layered hexagonal AlN [P63/mmc], started as P63/mmc | SCAN | computed direct band gap 4.088 eV; vs lab value: AlN (F-43m): smallest direct gap = 5.93 eV (film, spectroscopic ellipsometry)
SrPbCl<sub>4</sub> [R-3m] | HSE06@PBE | computed direct band gap 5.237 eV
CdZnS2 [P3m1] | PBEsol | computed direct band gap 1.315 eV
Cd<sub>3</sub>HgS<sub>2</sub>Se<sub>2</sub> [Pm] | HSE06@PBE | computed direct band gap 1.058 eV
WSeTe [P-3m1], ε<sub>biax</sub> = +2% in the (0001) plane | rev-vdW-DF2 | computed direct band gap 1.088 eV
ZnHgSSe [P3m1], under 1 GPa | PBEsol | computed direct band gap 0.155 eV
anatase-type ZrO2 [I41/amd] | HSE06@PBE | computed direct band gap 6.061 eV; vs lab value: ZrO2 (monoclinic, P21/c): smallest direct gap = 5.3 eV (electron energy loss spectroscopy)
marcasite-type ruthenium diarsenide [Pnnm] | MS2 | computed direct band gap 1.012 eV